First-principles data

Fe₂Na₂OS₂ (space group I4/mmm) was studied in EV93, where its total magnetic moment per atom equals 1.14 μ_B/atom.
AsMn₃Ni (space group P-4m2) was studied in r²SCAN, where its total magnetic moment per atom equals 0.00 μ_B/atom.
Within r2SCAN+SOC, NbNiTe (space group P3m1) (in the NiSbTe lattice) is found to have a total magnetic moment per atom of 0.33 μ_B/atom.
FePd₅ (space group P-62m) was studied in r²SCAN (remark: doubtful: two programs disagree under PBEsol), where its total magnetic moment per atom equals 0.82 μ_B/atom.
L12 Cu₃Fe (space group Pm-3m) was studied in HSE12 (remark: not the ground state), where its total magnetic moment per atom equals 0.81 μ_B/atom.
Within PBEsol, CrFe₂Pd₂ (space group I4/mmm) (remark: doubtful) is found to have a total magnetic moment per atom of 0.68 μ_B/atom.
BiFeV (space group P6₃/mmc) was studied in HSE12 (remark: doubtful: the cell isn't fully relaxed), where its total magnetic moment per atom equals 1.97 μ_B/atom.
Within AM05, AlInMn (space group Imma) (remark: not the ground state) is found to have a total magnetic moment per atom of 0.65 μ_B/atom.
Within WC, CoMnNiPt (space group Pmmm) (+1.5% isotropic strain within the (001) plane) is found to have a total magnetic moment per atom of 1.47 μ_B/atom.
Within PBEsol, LiFeF6 (space group R-3) (+1.8% shear strain between [0001] and [11-20]) is found to have a total magnetic moment per atom of 0.38 μ_B/atom.
Au₅Mn (space group P-62m) (P = 9 GPa) was studied in MS2, where its total magnetic moment per atom equals 0.73 μ_B/atom.
Within HSE06, MnO (space group Cmc2₁) is found to have a total magnetic moment per atom of 0.00 μ_B/atom.
Within LDA, AlFeIrTa (space group F-43m) is found to have a total magnetic moment per atom of 0.24 μ_B/atom.
Within PBEsol+U, Nd2AuZnSi2 (space group P-6m2) (at 4 GPa) is found to have a total magnetic moment per atom of 1.14 μ_B/atom.
FeInMn₂ (space group P4/mmm) was studied in HSE06 (remark: doubtful: this method may have relaxed the cell to another structure than the given one), where its total magnetic moment per atom equals 2.78 μ_B/atom.
Within PBEsol+SOC, Mg₅NiO₆ (space group C2/m) is found to have a total magnetic moment per atom of 0.17 μ_B/atom.
Within rVV10+SOC, FeNiPt8 (space group P2/m) is found to have a total magnetic moment per atom of 0.50 μ_B/atom.
Within HSE06, ReFeB2 (space group Amm2) is found to have a total magnetic moment per atom of 0.79 μ_B/atom.
Within r²SCAN, Co₃NbS₄ (space group P-43m) (remark: not the ground state) is found to have a total magnetic moment per atom of 0.75 μ_B/atom.
D019 Fe₃Ga (+1.6% uniaxial strain parallel to [0001]) was studied in LDA, where its total magnetic moment per atom equals 1.33 μ_B/atom.
Cs₂F₅Ni (space group P4/mmm) (-1.2% uniaxial strain parallel to [001]) was studied in PBEsol, where its total magnetic moment per atom equals 0.00 μ_B/atom.
Heusler MnRh2Sn (space group Fm-3m) was studied in PBEsol+SOC, where its total magnetic moment per atom equals 1.17 μ_B/atom. As measured, MnRh2Sn (Fm-3m) has a saturation moment per atom of 0.775 μB (L21, spontaneous magnetisation at 4.2 or 5 K).
CoMo₆W (space group C2/m) was studied in HSE03 (remark: not the ground state), where its total magnetic moment per atom equals 0.28 μ_B/atom.
Within AM05, RhAg5 (space group P4/mmm) is found to have a total magnetic moment per atom of 0.09 μ_B/atom.
CoFe3Cu (space group P2/m) was studied in PBEsol, where its total magnetic moment per atom equals 1.68 μ_B/atom.
NiRh₂ (space group Immm) (in the IrRh₂ lattice) was studied in r²SCAN, where its total magnetic moment per atom equals 0.91 μ_B/atom.
Within HSE12s, MoW5Co2 (space group P-4m2) is found to have a total magnetic moment per atom of 0.74 μ_B/atom.
Within MS-PBEl, AsCrOSi (space group P4/nmm) is found to have a total magnetic moment per atom of 0.00 μ_B/atom.
Ca₃FeNb₂O₉ (space group P-3m1) was studied in r²SCAN, where its total magnetic moment per atom equals 0.27 μ_B/atom.
Heusler TiCo2Sn (space group Fm-3m) was studied in MS1, where its total magnetic moment per atom equals 0.50 μ_B/atom. As measured, it has a net moment of 0.492 μB/atom (at 5 K, by SQUID magnetometry, on a polycrystal).
CuAu-I-type MnPd (-2.25% uniaxial strain parallel to [110]) was studied in HSE12s, where its total magnetic moment per atom equals 0.00 μ_B/atom.
Within HISS, MoS₃TeTi (space group P3m1) is found to have a total magnetic moment per atom of 0.01 μ_B/atom.